First-principles data

- LuCo3 (No. 166): HSE06 hybrid DFT heat of formation -0.1 eV/atom
- α-PdSn2: r2SCAN+rVV10, corrected for spin-orbit coupling heat of formation -0.4 eV/atom; vs observed: formation enthalpy -150 kJ/mol, or -0.518 eV per atom (at 300 K, by direct drop calorimetry)
- Cs2HfF6 (No. 164): GGA-PBE (remark: without LO-TO splitting) ω_max(Γ) 555 cm-1
- Fe2As (P4/nmm): GGA-PBE lattice parameter along the a axis 3.626 angstrom, length of lattice vector c 5.846 angstrom; vs observed: a = 3.634, c = 5.985 Å (Cu2Sb type)
- GdFeO3 (Pnma): GGA-PBE (remark: without LO-TO splitting) ω_max(Γ) 542 cm-1; vs observed: highest zone-centre phonon 640.5 cm⁻¹ (powder, 80 K, Raman)
- ZrSe3 (No. 11): vdW-DF-cx volume per atom 23 Å3/atom; vs observed: volume 23.74 Å³/atom (diffraction)
- Cs2W3O9(TeO3) (No. 173): RPBE (remark: it relaxed far from the starting structure) bulk modulus K 35 GPa
- delafossite AgInO2 (R-3m): SCAN heat of formation -1.2 eV/atom
- ZnMn2O4 (No. 141): r2SCAN+D3 lattice parameter along the a axis 5.688 angstrom, length of lattice vector c 9.223 angstrom; vs observed: a = 5.716, c = 9.227 Å (powder, 300 K, time-of-flight neutron diffraction)
- Cd4P2I3 (No. 61): HSEsol theoretical energy band gap 2.4 eV
- Ti3GeC2 (No. 194): revPBE (remark: the same as without the splitting, since it is a metal in revPBE) maximum Gamma-point phonon wavenumber with the LO-TO correction 648 cm-1
- hcp Tm (No. 194): BEEF-vdW (remark: 4f moments left out) spin moment per Tm atom 0.00 Bohr magnetons; vs observed: ordered moment 7 μB (hexagonal, for Tm, neutron diffraction)
- LuCoC2 (No. 38): optB86b-vdW heat of formation -0.4 eV/atom
- alpha-W: r2SCAN+rVV10 volume per atom 16 Å3/atom; vs observed: volume 15.85 Å³/atom (298 K, diffraction)
- CsAg5Te3 (No. 136), on the r2SCAN+rVV10 structure: B3LYP theoretical minimum direct band gap 0.91 eV
- β-brass (CuZn) (No. 221): r2SCANh heat of formation -0.1 eV/atom; vs observed: formation enthalpy -23.9 kJ/mol